Computed values

| Crystal | Symmetry | Case | Theory | Remark | Average volume per atom [Å³ per atom] | measured |
|---|---|---|---|---|---|---|
| ordered GaP$_{0.2}$As$_{0.8}$ | Imm2 | biaxially strained by +1.5% in the (001) plane | LDA | - | 22 | - |
| LaAu | Pm$\bar{3}$m | - | r2SCAN | - | 27 | - |
| C6H6O7 | P212121 | at 1 GPa | r2SCAN+D3(BJ) | - | 9 | C6H6O7 (P212121) at ambient pressure: volume 9.64 Å³/atom (292 K, diffraction) |
| MgAuZn$_{2}$Ge | I4mm | - | PBEsol | - | 17 | - |
| ZrAu$_{8}$ | I4/mmm | - | EAM (force field) | - | 18 | - |
| HgPbZnCdS$_{4}$ | Cm | - | BEEF-vdW | - | 27 | - |
| Mo$_{2}$Al$_{3}$ | I4/mmm | under 6 GPa | LAK | - | 15 | - |
| ErNiAs | F$\bar{4}$3m | - | PBEsol+U | - | 18 | - |
| Cu$_{2}$CoS$_{3}$ | Pmmn | - | r2SCAN | - | 18 | - |
| stannite Cu$_{2}$ZnSiTe$_{4}$ | I$\bar{4}$2m | uniaxial strain ∥ [110]: +3% | r2SCAN | - | 27 | - |
| MgZnSiAl$_{2}$ | I4mm | uniaxial strain ∥ [110]: +1% | r2SCAN | - | 18 | - |
| Rh$_{5}$Fe | P4/mmm | under 15 GPa | MACE-MPA-0 (machine-learned potential) | not the ground state | 13 | - |
| TaIrCoCu | F$\bar{4}$3m | - | MACE-MPA-0 (machine-learned potential) | - | 14 | - |
| ZrMo$_{2}$SnS$_{8}$ | P2/m | under 4 GPa | rev-vdW-DF2 | - | 19 | - |
| zinc-blende TaN | - | - | LDA | - | 13 | TaN (P6/mmm): volume 11.31 Å³/atom (diffraction) |
| USbS | I4/mmm | - | PBEsol | - | 22 | - |
| CaBi2SnO6 | R3 | - | r2SCAN | - | 15 | - |
| Mn4NiAl5 | P4/mmm | +2% biaxial strain in the (100) plane | PBEsol | - | 13 | - |
| PtTa2S4Se2 | C2/m | - | r2SCAN+D3(BJ) | - | 20 | - |
| N-Nb$_{2}$O$_{5}$ | - | biaxially strained by +2% in the (001) plane | r2SCAN | - | 15 | unstrained Nb2O5 (C2/c): volume 11.91 Å³/atom (diffraction) |
| 3C-Ag | - | biaxially strained by +0.75% in the (111) plane | LDA | doubtful: the k-mesh, or the interpolation on it, may be too coarse | 16 | unstrained Ag (Fm-3m): volume 16.87 Å³/atom (diffraction) |
| Sc$_{3}$TiSn$_{2}$N$_{2}$ | P3m1 | biaxially strained by -1.6% in the (0001) plane | PBEsol | - | 15 | - |
| UCu2Si2 | I4/mmm | - | PET-OMat-S (machine-learned potential) | - | 16 | volume 15.75 Å³/atom (diffraction) |
| ordered Hf$_{0.5}$Zr$_{0.5}$Se$_{5}$ | Amm2 | - | rVV10 | - | 27 | - |